DFT results

Ba2ZrSnO6 (P4/mmm, #123) (under 8 GPa) was studied in LDA, where its elastic stiffness coefficient c33 equals 402.4 GPa, its elastic stiffness coefficient c44 equals 98.03 GPa, its VRH Poisson's ratio equals 0.267, its v_L (polycrystal) equals 7.067 km/s, its polycrystalline shear wave velocity equals 3.986 km/s and its elastic Debye temperature θ_D equals 555.5 K.
chromium(II) chloride (Pnn2, #34) (biaxially strained by -2.4% in the (001) plane) was studied in SevenNet-0 (machine-learned potential), where its volume per atom equals 23.9 Å³/atom. Experimentally, unstrained CrCl2 (Pnnm) has a volume of 22.88 Å³/atom (diffraction).
MoReS3Te (P3m1) was studied in LDA, where its DOS near E_F (about ±0.2 eV) equals 0.510 states/eV per atom and its largest local magnetic moment (spin contribution) equals 0.000 μ_B.
AlBNAs (P-6m2, #187) (under 0.5 GPa) was studied in PBE+D4, where its volume per atom equals 15.9 Å³/atom.